DFT results

Formula; Space group; Case; Theory; Remark; Result; experiment
tetragonal Sr2ZrSnO6; P4/mmm, #123; -; MS1; -; median energy of the optical transitions 9.109 eV; -
monoclinic AgCrP2S6; P2/c, #13; -; TASK; not the ground state; largest spin moment on one atom 3.343 μB; -
monoclinic FeCo3B4; Pm, #6; -1.5% uniaxial strain along [010]; DFT (PBEsol); -; net moment 0.1 μB/atom; -
tetragonal Ra2SH2; I4/mmm, #139; -; HSE06 hybrid DFT; -; calculated smallest direct gap 3.279 eV; -
cubic Be6CdHgTe8; F-43m, #216; -; DFT (PBEsol); doubtful; "mean electronic relative permittivity 8.592; long-wavelength refractive index (mean over directions) 2.931"; -
rhombohedral CsTaCl6; R-3, #148; -; optB88-vdW; -; calculated band gap 2.6 eV; -
cubic Y2Si2O7; Fd-3m, #227; +1% uniaxial strain along [110]; r2SCAN meta-GGA; -; "energy relative to the unstrained cell 1.022 meV/atom; uniaxial stress, positive in tension 3.447 GPa"; -
tetragonal LaFeNb2O7Br; P4/mmm, #123; -; PBEsol+DMFT; -; calculated band gap 0.0 eV; -
rhombohedral AgNi2IO6; R3, #146; -; DFT (PBEsol); "not the ground state; doubtful: the run may have ended in a false, metastable or unconverged electronic or spin state"; energy of formation -0.4 eV/atom; -
trigonal LaLiCdAs2; P3m1, #156; +1.5% biaxial strain in the (0001) plane; HSE06 hybrid DFT; -; volume 24 Å³/atom; -
cubic Ge3P4; P-43m, #215; -; PET-OMat-S (machine-learned potential); -; energy of formation 0.0 eV/atom; -
orthorhombic RhAlCu2; Pmm2, #25; -; PET-OMAD-S (machine-learned potential); -; energy of formation -0.3 eV/atom; -
hexagonal WS2; P-6m2, #187; +1.5% biaxial strain in the (0001) plane, other dimensions held; GFN1-xTB (tight binding); doubtful: it relaxed to a cell whose proportions differ from the given one's by over 8%; "hole mass (harmonic mean over directions) 0.667 m_e; energy relative to the unstrained cell 5.695 meV/atom; mean in-plane stress, positive in tension 3.386 GPa"; WS2 (single layer, P63/mmc): hole mass 0.39 m_e (monolayer, film, 300 K, parabolic fit of ARPES bands)
tetragonal CaPb4Se5; I4/m, #87; -; r2SCAN meta-GGA; -; "onset of strong absorption (10 per μm) 1.840 eV; reflectance at 589 nm 42.99 %; refractive index at 589 nm 4.701; extinction coefficient at 589 nm 0.698; refractive index at 193 nm 0.989; extinction coefficient at 193 nm 2.057"; -
AlB2-type MnB2; P6/mmm; +2.25% shear strain between [1-100] and [0001]; HISS; -; calculated band gap 0.0 eV; unstrained MnB2 (P6/mmm): band gap 0 eV (a metal, no gap)
orthorhombic MnFe6Al5; Cmmm, #65; -3% biaxial strain in the (001) plane; DFT (PBEsol); -; "longest distance from Mn to its first shell of neighbours 2.408 Å; strain normal to the (001) plane 3.171 %"; -